Crystal; Space group; Theory; Bulk modulus B [GPa]; experiment
Cu2HgSiTeS3; Cm, No. 8; r²SCAN+rVV10; 73; -
orthorhombic MoGe2; -; DFT (r2SCAN); 172; -
Ni8Ge; I4/mmm, No. 139; r²SCAN+rVV10; 220; -
Cu3InTe4; P-4m2; r²SCAN+rVV10; 58; -
HfTa3C4; Cmmm, No. 65; DFT (r2SCAN); 317; -
YCo2Ge2; I4/mmm, No. 139; DFT (r2SCAN); 123; -
SrMgPd; P21/c, No. 14; DFT (r2SCAN); 45; -
Ca2Hf7O16; R-3, No. 148; DFT (r2SCAN); 195; -
La8Ge5Te; I-4, No. 82; DFT-PBEsol; 56; -
Y3ScO; Pm-3m, No. 221; DFT (r2SCAN); 66; -
NiGa2Se4; P-3m1; DFT (r2SCAN); 28; -
Ti2InC; P63/mmc; DFT (r2SCAN); 138; bulk modulus = 148 GPa (211 MAX phase, hexagonal, powder, 300 K, high-pressure synchrotron XRD in DAC)
BeCdSi2Sb4; I-4; DFT (r2SCAN); 56; -
K2CeMnO4; P2/m; r²SCAN+U; 84; -
Fe7Al; Im-3m; DFT (r2SCAN); 173; -
SrZn3O4; Cm, No. 8; DFT (r2SCAN); 48; -